Computed values

- InRu5Ta4 in P4/mmm, no. 123: DFT-r2SCAN 5p orbital population per In atom (occupied states) 2.2, indium 5p band centre (filled states only, Fermi level at zero) -4.35 eV
- C14H12F2MgO6 in P21/c: r2SCAN+rVV10 average QTAIM atomic volume of Mg 4.6 Å³, average QTAIM atomic volume of H 5.2 Å³, average QTAIM atomic volume of C 9.8 Å³, average QTAIM atomic volume of O 15.9 Å³, average QTAIM atomic volume of F 16.5 Å³
- C16H22Cl6F2N2Sn in P-1, no. 2: DFT-HSE06 computed band-gap energy 3.79 eV [observed: optical gap = 4.24 eV]
- Al3Zr10Sb3 in P-62m, no. 189: DFT-r2SCAN bulk modulus B_0 113 GPa
- La4Rh3Pd in Pmm2: DFT-r2SCAN Drude plasma energy ħΩ_p 3.72 eV, root mean square (RMS) electron velocity on the Fermi surface 5.73 ×10⁵ m/s, figure of merit ρ_0λ 20.9 ×10⁻¹⁶ Ω m², lowest free-carrier plasma energy 3.58 eV, maximum Drude plasma frequency 3.93 eV, product of bulk resistivity and mean free path (ρ_0λ) along the optimal axis 18.9 ×10⁻¹⁶ Ω m²
- Sc4Pd2AuIn in R-3m: DFT-r2SCAN mean net atomic charge of Sc from Bader analysis 1.57 e, mean net atomic charge of Pd from Bader analysis -1.65 e, mean net atomic charge of Au from Bader analysis -1.95 e, mean net atomic charge of In from Bader analysis -1.03 e
- AcBr3 in P63/m, no. 176: r2SCAN+rVV10 shifted to the HSE06 gap long-wavelength refractive index 1.96, electronic dielectric constant 3.85, refractive index at 589 nm 2.01, long-wavelength refractive-index anisotropy 0.034, Δn(589 nm) 0.036, V-number 32
- Fr2LiIr(CN)6 in Fm-3m: DFT-HSE06 computed smallest direct gap 6.81 eV, computed band gap including spin-orbit coupling 6.18 eV, computed minimum direct band gap with spin-orbit coupling 6.54 eV
- PtDySb in F-43m, no. 216: DFT-r2SCAN 5d orbital population per Dy atom (occupied states) 2.2, centroid of the occupied Dy 5d PDOS (E_VBM = 0) -3.08 eV, 5d orbital population per Pt atom (occupied states) 9.0, centroid of the occupied Pt 5d PDOS (E_VBM = 0) -3.85 eV, 5s orbital population per Sb atom (occupied states) 1.5, centroid of the occupied Sb 5s PDOS (E_VBM = 0) -10.18 eV
- CuAgCs2Br4Cl2 in I4/mmm, no. 139: r2SCAN+U+rVV10 position of the reflectivity dip 400 nm, reflectivity at the dip 3 %
- W4Nb3Ta in Pmmm, no. 47: DFT-r2SCAN N(E_F) including spin-orbit coupling 0.68 per eV per atom, cohesive energy with SOC 7.16 eV per atom
- Rh2Se3O9 in P63/m, no. 176: DFT-r2SCAN 4d orbital population per Rh atom (occupied states) 7.2, centroid of the occupied Rh 4d PDOS (E_VBM = 0) -2.06 eV, 4p orbital population per Se atom (occupied states) 2.1, centroid of the occupied Se 4p PDOS (E_VBM = 0) -5.78 eV, 2p orbital population per O atom (occupied states) 4.7, centroid of the occupied O 2p PDOS (E_VBM = 0) -4.05 eV
- SrSeO3 in P21/c, no. 14: DFT-HSE06 computed smallest direct gap 5.93 eV, computed band gap including spin-orbit coupling 5.89 eV
- SnIn2Pd3Y3 in Amm2, no. 38: DFT-r2SCAN N(E_F) including spin-orbit coupling 0.51 per eV per atom
- La2Mg3Ga2 in C2/m: DFT-r2SCAN volume-normalized absorption cross section of a small nanosphere in water (400–700 nm) 17 μm²/μm³, volume-normalized absorption cross section of a small nanosphere in water (700–1350 nm) 4.6 μm²/μm³
- NdIr2B2 in Fddd, 193Ir Mössbauer spectrum: DFT-r2SCAN Ir Mössbauer isomer shift with respect to iridium metal 0.97 mm/s